DFT-r2SCAN predicts that rhombohedral BeK$_2$Rb$_2$AsP in R3m (-1% axial strain in the [11$\bar{2}$0] direction) has a volume of 35.3 Å3/atom.
DFT (LDA) gives tetragonal NiPdGe in P4/nmm a volume of 13.0 Å3/atom.
DFT-r2SCAN predicts that tetragonal Ag$_5$CaSi in P4/mmm has a volume of 19.5 Å3/atom.
DFT-r2SCAN predicts that tetragonal ZnSiN$_2$ in I$\bar{4}$2d has a volume of 10.2 Å3/atom.
OFR2 predicts that tetragonal Ag$_4$ScZr$_3$ in I4mm has a volume of 19.5 Å3/atom.
DFT-PBEsol gives Bi2Sb4O8Te in P-1 a volume of 19.9 Å3/atom.
MACE-MPA-0 (machine-learned potential) predicts that tetragonal InPd$_5$Ge in P4/mmm has a volume of 16.6 Å3/atom.
DFT-r2SCAN gives monoclinic ZrAg$_2$KCsS$_4$ in P2 (-1.2% (010) biaxial strain) a volume of 27.9 Å3/atom.
DFT-PBEsol gives orthorhombic Cu$_2$BaSi in Pmmn a volume of 20.4 Å3/atom.
Experiment gives LuOBr (P4/nmm) a volume of 19.73 Å³/atom (293 K, diffraction). DFT-PBEsol gives tetragonal LuOBr in P4/nmm a volume of 19.7 Å3/atom.
PET-OMat-S (machine-learned potential) predicts that tetragonal Sn$_3$CuBa in I4mm has a volume of 27.6 Å3/atom.
DFT-r2SCAN gives rhombohedral Zn$_2$RbBO$_3$Cl$_2$ in R32 (pressurized to 1.5 GPa) a volume of 20.6 Å3/atom.